| Compound | Space group | Case | Method | Remark | Result | experimental value |
|---|---|---|---|---|---|---|
| trigonal Pd2In3 | P-3m1, No. 164 | Cu-for-In substitution (11-fold site), 1 out of 18 | DFT-r2SCAN | doubtful | substitution energy 0.97 eV | - |
| PtSnTa2Se8 | P3m1 | neutral Se vacancy (site 7 of 8), 36-atom cell | OFR2 | - | electronic density of states near the Fermi level (within about 0.4 eV) 0.313 states/eV per atom | - |
| rhombohedral WSi4C5 | R3m, No. 160 | - | DFT-r2SCAN | - | formation energy per atom -0.10 eV atom⁻¹ | - |
| monoclinic Ni2AuCuPb4 | P2/m, No. 10 | - | DFT-r2SCAN | - | electronic density of states near the Fermi level (within about 0.4 eV) 0.523 states/eV per atom | - |
| alpha-Si3N4 | P31c, No. 159 | - | HISS | - | computed largest energy gap near the Fermi level 6.952 eV; computed HOMO-LUMO energy gap ΔEHL 6.952 eV | optical gap = 5.6 eV (powder, diffuse reflectance edge) |
| orthorhombic TiIn2(010) slab | Cmmm, No. 65 | d_slab = 13.1 Å | r2SCAN+SOC | - | work function φ 3.98 eV | - |
| trigonal In4Ga2Se5S | P3m1, No. 156 | - | HSE06+D3(BJ) | - | computed largest energy gap near the Fermi level 1.246 eV; computed HOMO-LUMO energy gap ΔEHL 1.246 eV | - |
| tetragonal SrIr2Ge2 | I4/mmm, No. 139 | Pt-for-Ir substitution, 1 out of 10 | DFT-HSE06 | - | substitution energy -0.12 eV | - |